Calculated properties

[LDA] Sr2MnCoO6 (P4/mmm), -0.8% biaxial strain in the (100) plane: mean atomic volume = 10.3 Å3/atom
[PBE] LaRe3Si2 (P6/mmm), +1% biaxial strain in the (0001) plane (remark: doubtful: the k-mesh, or the interpolation on it, may be too coarse): DOS near E_F (about ±0.2 eV) = 0.779 states/eV per atom
[RPBE] Cd4SeTe3 (Pmm2) (remark: doubtful: it includes the strain energy of another functional's geometry): total-energy difference E − E_Cm = -5.40 meV/atom
[vdW-DF-C09] Ru2Cl3Br3 (Amm2), +2% uniaxial strain along [100]: mean atomic volume = 22.7 Å3/atom
[PBEsol] SnGeSi2O8 (P3), at 4 GPa: CBM effective mass = 0.53 m_e
[WC] Ti4Ni4GeSi3 (Pm): DOS near E_F (about ±0.4 eV) = 0.534 states/eV per atom
[PBE] Ba2CaTi3O9 (Amm2), -0.75% biaxial strain in the (001) plane: calculated band gap = 2.31 eV
[WC] rutile NbO2 (P42/mnm): DOS near E_F (about ±0.2 eV) = 0.490 states/eV per atom
[PBEsol] CdMg3Te4 (Amm2): mean atomic volume = 35.2 Å3/atom
[PBEsol] GdYGe2 (Amm2): mean atomic volume = 22.3 Å3/atom
[EAM (force field)] L12 PtCu3: B_0 = 163 GPa
[HSE06@PBE] KAuSeO6 (P312), at 8 GPa: calculated min. direct gap = 3.160 eV
[PBE] half-Heusler TiCoAs (F-43m), at 5 GPa (remark: without LO-TO splitting): highest-frequency Γ mode without LO–TO splitting = 294 1/cm
[PBE] CdBr2, sheet, on the lattice of CdCl2: frequency of the lowest Γ-point optical mode (negative values denote imaginary frequencies) = 69.63 1/cm
[PBE] ZrTe2 (Cmce): DOS near E_F (about ±0.4 eV) = 0.363 states/eV per atom
[r2SCAN] indium monotelluride, 2D sheet, on the lattice of InSe: valence band maximum below the vacuum level = 5.02 eV
[MACE-MPA-0 (machine-learned potential)] iron (Fm-3m): mean atomic volume = 10.3 Å3/atom [measured: Fe (Im-3m): volume 11.73 Å³/atom (diffraction)]
[PBEsol] La2NiAlO6 (P4/mmm) (remark: doubtful): magnetic moment per atom = 0.04 μB/atom
[PBEsol] CrNbCN (R3m), on the lattice of TiNbCN: magnetic moment per atom = 0.50 μB/atom
[LAK] MoSb2 (Pnnm): DOS near E_F (about ±0.4 eV) = 0.707 states/eV per atom
[PBE] FeNiSbBr (P3m1): magnetic moment per atom = 0.49 μB/atom
[PBE] Ba2SrZrTi2O9 (Cmmm) (remark: doubtful): average of the 6 shortest interatomic distances from the Zr site = 2.082 Å
[PBE] calcium sulfide (F-43m): ε_∞ (isotropic average) = 3.611, directionally averaged long-wavelength refractive index = 1.900, birefringence (n_e − n_o) = 0.000
[PBEsol] Cr3CoS4Br4, 2D sheet, +2.4% uniaxial strain along a shortest lattice vector: largest local magnetic moment (spin contribution) = 2.667 μB, energy difference ΔE with respect to the unstrained lattice = 4.853 meV/atom, uniaxial stress (tension positive) = 2.486 N/m
[PBEsol] TaVN2 (P3m1), at 4.5 GPa: volumetric change = -1.733 %
[PET-OMat-S (machine-learned potential)] wurtzite indium arsenide, -0.5% biaxial strain in the (11-20) plane: energy difference ΔE with respect to the unstrained lattice = 0.388 meV/atom, ⟨σ_∥⟩ (tension positive) = -0.443 GPa
[PBE] NiCu3 (Pmmm): formation energy = 0.02 eV per atom
[PET-MAD-S 1.6 (machine-learned potential)] Ga4Sb3As (P3m1): formation energy = -0.25 eV per atom
[PBEsol] Ba2ZrTiO6 (P4/mmm): CBM effective mass = 0.68 m_e
[PET-OMat-S (machine-learned potential)] NiAl5 (C2/m), +4.5% biaxial strain in the (001) plane, other dimensions held: energy difference ΔE with respect to the unstrained lattice = 33.44 meV/atom, ⟨σ_∥⟩ (tension positive) = 7.050 GPa
[r2SCAN] B2NP (R3m), +2% biaxial strain in the (0001) plane: mean atomic volume = 9.1 Å3/atom
[r2SCAN] rock-salt lithium chloride, -1% biaxial strain in the (110) plane: calculated min. direct gap = 7.330 eV [measured: unstrained LiCl (rock-salt, Fm-3m): band gap 9.5 eV (approximate)]